At the r2SCAN meta-GGA level, CsCu2VSe4 (space group Pma2) shows a cell volume per atom of 29.8 Å³ per atom. According to r2SCAN meta-GGA, tetragonal NbTi3N4 (space group I4/mmm) has a cell volume per atom of 9.8 Å³ per atom. At the r2SCAN meta-GGA level, La2Ru2Ga3 (space group P-1) shows a cell volume per atom of 20.4 Å³ per atom. According to r²SCAN+rVV10, monoclinic Ga2Zn2S5 (space group C2) has a cell volume per atom of 20.4 Å³ per atom. At the r2SCAN meta-GGA level, Ni11Ir2B12 (space group C2/m) shows a cell volume per atom of 8.4 Å³ per atom. At the r²SCANh level, triclinic WRuSn6Bi4Y4O28 (space group P1) shows a cell volume per atom of 13.1 Å³ per atom. According to r2SCAN meta-GGA, tetragonal Nb2TiScC3N (space group P4/nmm) has a cell volume per atom of 11.0 Å³ per atom. According to r²SCAN+rVV10, cubic Hg4Rh (space group Im-3m) has a cell volume per atom of 24.0 Å³ per atom. According to r²SCANh, rhombohedral AlZnPS (space group R3m) has a cell volume per atom of 20.0 Å³ per atom. At the r²SCAN+rVV10 level, tetragonal V3O10As (space group P-4m2) shows a cell volume per atom of 12.3 Å³ per atom. At the HSE06+D3 level, monoclinic SnBaS2 (space group P2_1/c) shows a cell volume per atom of 26.8 Å³ per atom. Experimentally, it has a volume of 28.57 Å³/atom (diffraction). At the r2SCAN meta-GGA level, triclinic LiCu4Mg5S5O20F5 (space group P-1) shows a cell volume per atom of 11.6 Å³ per atom. According to r2SCAN meta-GGA, triclinic HfPbCa2Si2O10 (space group P-1) has a cell volume per atom of 12.9 Å³ per atom. At the r²SCAN+D4 level, monoclinic Cd(NH3)F2·H2O (space group Cm) shows a cell volume per atom of 8.6 Å³ per atom. According to r2SCAN meta-GGA, Gd2GaHf3N3 (space group C2/m) has a cell volume per atom of 15.9 Å³ per atom. According to r2SCAN meta-GGA, orthorhombic BeKN (space group Cmce) has a cell volume per atom of 13.5 Å³ per atom. At the r2SCAN meta-GGA level, hexagonal Al3Ti7B20 (space group P6/mmm) shows a cell volume per atom of 8.5 Å³ per atom. At the r2SCAN meta-GGA level, hexagonal Bi2Ni (space group P6_3/mmc) shows a cell volume per atom of 25.0 Å³ per atom. According to r2SCAN meta-GGA, rhombohedral TiPbRb2O4 (space group R3m) has a cell volume per atom of 22.5 Å³ per atom. At the revTPSS level, tetragonal Al3IrRe (space group I4_1/amd) shows a cell volume per atom of 13.8 Å³ per atom. At the r2SCAN meta-GGA level, triclinic Ir5ULa12O36 (space group P-1) shows a cell volume per atom of 15.1 Å³ per atom. According to r²SCANh, trirutile Ta2ZnO6 has a cell volume per atom of 11.4 Å³ per atom. When Ta2ZnO6 (Pbcn) is measured, the volume is 11.32 Å³/atom (diffraction). According to r²SCAN+rVV10, hexagonal Zr2Al3C3Bi2 (space group P6_3/mmc) has a cell volume per atom of 16.7 Å³ per atom. At the HSE06+D3 level, orthorhombic SbF3 (space group Ama2) shows a cell volume per atom of 16.2 Å³ per atom. Experiment gives it a volume of 16.76 Å³/atom (diffraction). According to r²SCAN+rVV10, CsThCuPo3 (space group P21/m) has a cell volume per atom of 39.5 Å³ per atom. At the HSE06+D3 level, tetragonal GaZnBa2PO3 (space group P4/nmm) shows a cell volume per atom of 16.2 Å³ per atom. At the HSEsol level, cubic BiIn27As26 (space group F-43m) shows a cell volume per atom of 27.9 Å³ per atom. At the r2SCAN meta-GGA level, Zr16TlPbC8Te6 (space group Amm2) shows a cell volume per atom of 18.3 Å³ per atom. At the r2SCAN meta-GGA level, tetragonal Ti2ON (space group I4_1/amd) shows a cell volume per atom of 9.6 Å³ per atom. According to r2SCAN meta-GGA, orthorhombic Hf (space group Amm2) has a cell volume per atom of 23.0 Å³ per atom. Measurements on Hf (P63/mmc) find a volume of 22.38 Å³/atom (diffraction). At the r2SCAN meta-GGA level, K2BiCu4O8 (space group P2/c) shows a cell volume per atom of 14.3 Å³ per atom. According to r2SCAN meta-GGA, MgAs2 (space group I4122) has a cell volume per atom of 24.2 Å³ per atom.